formula	space group	method	volume [Å³ per atom]	observed
Sc2GaN3	P-3m1	DFT (PBEsol)	10.6	-
monoclinic GeSn5N8	Pm	DFT (PBEsol)	15.6	-
orthorhombic MoTiN	Imma	r2SCAN meta-GGA	12.0	-
monoclinic GaAlIn4As4Sb2	C2	PET-MAD-S 1.6+D3(BJ) (machine-learned potential)	28.1	-
rhombohedral HgCdSSe	R3m	PET-OMat-S (machine-learned potential)	28.4	-
trigonal Ga2AsSb	P3m1	DFT-LDA	25.0	-
cubic Sn3CaSe3S	Pm-3m	r2SCAN meta-GGA	26.4	-
hexagonal PdBi	P63/mmc	DFT (PBEsol)	22.1	volume 22.04 Å³/atom (diffraction)
m-hafnium oxide	-	CHGNet 0.3.0 (machine-learned potential)	11.7	volume 11.53 Å³/atom (diffraction)
cubic AlZnPdSc	F-43m	PET-OMAD-S (machine-learned potential)	15.7	-
orthorhombic NiIrGe2	Pmn21	DFT (PBE)	15.0	-
trigonal Sn3Sr2BaO9	P-3m1	DFT (PBE)	14.0	-
orthorhombic Ga3PAs2	Imm2	DFT (PBE)	22.9	-
tetragonal hafnium titanate	I41/a	PW91	10.8	-
trigonal MgBaNa2PNO8	P3	DFT (PBE)	12.2	-
trigonal HgCdS2	P3m1	DFT (PBE)	26.5	-